Calculated properties

crystal & space group & case & theory & result & experiment \\
\hline
GaAl$_{3}$ & #221 & - & HSE06 & Hill-averaged Poisson ratio 0.427; speed of sound (longitudinal, polycrystalline) 4.832 km/s; shear sound speed (polycrystalline) 1.723 km/s; Θ$_{D}$ (elastic) 228.6 K & - \\
YB12 & Fm-3m & - & r2SCAN & Hill-averaged Poisson ratio 0.135; speed of sound (longitudinal, polycrystalline) 12.16 km/s; shear sound speed (polycrystalline) 7.896 km/s; Θ$_{D}$ (elastic) 1285 K & Debye temperature = 1040 K (cubic, approximate) \\
Pd$_{4}$AuLu & #216 & - & r2SCAN & Hill-averaged Poisson ratio 0.333; speed of sound (longitudinal, polycrystalline) 4.231 km/s; shear sound speed (polycrystalline) 2.115 km/s; Θ$_{D}$ (elastic) 274.6 K & - \\
B$_{4}$As$_{3}$N & #215 & - & LDA & Hill-averaged Poisson ratio 0.164; empirical-model Hv 23.52 GPa; speed of sound (longitudinal, polycrystalline) 8.583 km/s; shear sound speed (polycrystalline) 5.443 km/s; Θ$_{D}$ (elastic) 798.2 K & - \\
Ir$_{7}$Sb & #225 & - & PBEsol & Hill-averaged Poisson ratio 0.281; speed of sound (longitudinal, polycrystalline) 5.232 km/s; shear sound speed (polycrystalline) 2.888 km/s; Θ$_{D}$ (elastic) 391.1 K & - \\
Ta$_{2}$CaKO$_{6}$ & #225 & constrained to the KBaTa$_{2}$O$_{6}$ lattice & r2SCAN & Hill-averaged Poisson ratio 0.262; speed of sound (longitudinal, polycrystalline) 6.774 km/s; shear sound speed (polycrystalline) 3.850 km/s; Θ$_{D}$ (elastic) 538.4 K & - \\
VRbN$_{2}$ & #227 & - & SG4 & Hill-averaged Poisson ratio 0.345; speed of sound (longitudinal, polycrystalline) 6.389 km/s; shear sound speed (polycrystalline) 3.107 km/s; Θ$_{D}$ (elastic) 400.9 K & - \\
Cu$_{4}$AgNb & #216 & - & PBEsol & Hill-averaged Poisson ratio 0.306; speed of sound (longitudinal, polycrystalline) 5.404 km/s; shear sound speed (polycrystalline) 2.858 km/s; Θ$_{D}$ (elastic) 403.7 K & - \\
FeTa$_{3}$ & #223 & - & r2SCAN & Hill-averaged Poisson ratio 0.316; speed of sound (longitudinal, polycrystalline) 4.803 km/s; shear sound speed (polycrystalline) 2.491 km/s; Θ$_{D}$ (elastic) 328.9 K & - \\
TiZnCl$_{6}$ & #225 & - & r2SCAN & Hill-averaged Poisson ratio 0.322; speed of sound (longitudinal, polycrystalline) 5.369 km/s; shear sound speed (polycrystalline) 2.750 km/s; Θ$_{D}$ (elastic) 304.4 K & - \\
LiCs$_{2}$SbCl$_{6}$ & #225 & - & PBEsol & Hill-averaged Poisson ratio 0.276; speed of sound (longitudinal, polycrystalline) 3.337 km/s; shear sound speed (polycrystalline) 1.858 km/s; Θ$_{D}$ (elastic) 202.7 K & - \\
Cs2SeI6 & Fm-3m & - & N12 & Hill-averaged Poisson ratio 0.250; speed of sound (longitudinal, polycrystalline) 1.689 km/s; shear sound speed (polycrystalline) 0.975 km/s; Θ$_{D}$ (elastic) 91.07 K & - \\
Lu6Ga2N & Fm-3m & - & PBEsol & Hill-averaged Poisson ratio 0.232; speed of sound (longitudinal, polycrystalline) 3.644 km/s; shear sound speed (polycrystalline) 2.152 km/s; Θ$_{D}$ (elastic) 257.4 K & - \\
RuLa$_{3}$Si & #221 & - & PBEsol & Hill-averaged Poisson ratio 0.308; speed of sound (longitudinal, polycrystalline) 3.994 km/s; shear sound speed (polycrystalline) 2.102 km/s; Θ$_{D}$ (elastic) 225.6 K & - \\
InBaO$_{3}$ & #221 & - & LDA & Hill-averaged Poisson ratio 0.302; speed of sound (longitudinal, polycrystalline) 5.417 km/s; shear sound speed (polycrystalline) 2.886 km/s; Θ$_{D}$ (elastic) 394.9 K & - \\
half-Heusler NiYSb & - & - & r2SCAN & Hill-averaged Poisson ratio 0.243; speed of sound (longitudinal, polycrystalline) 5.042 km/s; shear sound speed (polycrystalline) 2.938 km/s; Θ$_{D}$ (elastic) 350.8 K & - \\
Rh$_{7}$Ir & #225 & - & PBEsol & Hill-averaged Poisson ratio 0.249; speed of sound (longitudinal, polycrystalline) 6.312 km/s; shear sound speed (polycrystalline) 3.649 km/s; Θ$_{D}$ (elastic) 505.6 K & - \\
Rb2SiH6 & Fm-3m & on the lattice of Cs2SiH6 & HSE06 & Hill-averaged Poisson ratio 0.186; speed of sound (longitudinal, polycrystalline) 2.867 km/s; shear sound speed (polycrystalline) 1.780 km/s; Θ$_{D}$ (elastic) 226.0 K & - \\
Zn$_{7}$W & #225 & - & LDA & Hill-averaged Poisson ratio 0.316; speed of sound (longitudinal, polycrystalline) 4.700 km/s; shear sound speed (polycrystalline) 2.436 km/s; Θ$_{D}$ (elastic) 340.7 K & - \\
Sr2AlNbO6 & Fm-3m & - & r2SCAN & Hill-averaged Poisson ratio 0.239; speed of sound (longitudinal, polycrystalline) 7.891 km/s; shear sound speed (polycrystalline) 4.623 km/s; Θ$_{D}$ (elastic) 670.0 K & - \\
AlPtTcTi & #216 & - & r2SCAN & Hill-averaged Poisson ratio 0.262; speed of sound (longitudinal, polycrystalline) 6.078 km/s; shear sound speed (polycrystalline) 3.451 km/s; Θ$_{D}$ (elastic) 469.5 K & - \\
AlIr$_{2}$Sc & #225 & - & r2SCAN & Hill-averaged Poisson ratio 0.264; speed of sound (longitudinal, polycrystalline) 5.427 km/s; shear sound speed (polycrystalline) 3.076 km/s; Θ$_{D}$ (elastic) 413.3 K & - \\
GeHf5N8 & F-43m & - & PBEsol & Hill-averaged Poisson ratio 0.294; speed of sound (longitudinal, polycrystalline) 6.029 km/s; shear sound speed (polycrystalline) 3.254 km/s; Θ$_{D}$ (elastic) 466.4 K & - \\
InCr$_{4}$Mo & #216 & constrained to the MoCr$_{4}$Al lattice & PBEsol & Hill-averaged Poisson ratio 0.323; speed of sound (longitudinal, polycrystalline) 6.953 km/s; shear sound speed (polycrystalline) 3.553 km/s; Θ$_{D}$ (elastic) 510.9 K & - \\
niobium disulfide & #205 & - & GFN1-xTB (tight binding) & Hill-averaged Poisson ratio 0.387; speed of sound (longitudinal, polycrystalline) 4.463 km/s; shear sound speed (polycrystalline) 1.916 km/s; Θ$_{D}$ (elastic) 250.3 K & NbS2 (2H, P63/mmc): Debye temperature = 259 K (calorimetric, heat capacity) \\
PdP2 & Pa-3 & - & PBEsol & Hill-averaged Poisson ratio 0.256; speed of sound (longitudinal, polycrystalline) 6.879 km/s; shear sound speed (polycrystalline) 3.941 km/s; Θ$_{D}$ (elastic) 524.0 K & - \\
CdRh$_{7}$ & #225 & - & PBEsol & Hill-averaged Poisson ratio 0.283; speed of sound (longitudinal, polycrystalline) 5.933 km/s; shear sound speed (polycrystalline) 3.264 km/s; Θ$_{D}$ (elastic) 448.7 K & - \\
GaHf$_{4}$S$_{8}$ & #216 & constrained to the Ti$_{4}$GaS$_{8}$ lattice & PBEsol & Hill-averaged Poisson ratio 0.376; speed of sound (longitudinal, polycrystalline) 4.693 km/s; shear sound speed (polycrystalline) 2.089 km/s; Θ$_{D}$ (elastic) 266.2 K & - \\
Ba4Al6O12Te & I-43m & - & r2SCAN & Hill-averaged Poisson ratio 0.298; speed of sound (longitudinal, polycrystalline) 6.182 km/s; shear sound speed (polycrystalline) 3.316 km/s; Θ$_{D}$ (elastic) 411.3 K & - \\
SnCr$_{3}$ & #223 & - & PBEsol & Hill-averaged Poisson ratio 0.305; speed of sound (longitudinal, polycrystalline) 6.357 km/s; shear sound speed (polycrystalline) 3.369 km/s; Θ$_{D}$ (elastic) 473.7 K & - \\
Na$_{9}$PTe$_{3}$ & #221 & - & r2SCAN & Hill-averaged Poisson ratio 0.234; speed of sound (longitudinal, polycrystalline) 3.888 km/s; shear sound speed (polycrystalline) 2.292 km/s; Θ$_{D}$ (elastic) 247.0 K & - \\
double perovskite cesium sodium indium chloride & - & - & PBEsol & Hill-averaged Poisson ratio 0.268; speed of sound (longitudinal, polycrystalline) 3.256 km/s; shear sound speed (polycrystalline) 1.834 km/s; Θ$_{D}$ (elastic) 197.9 K & - \\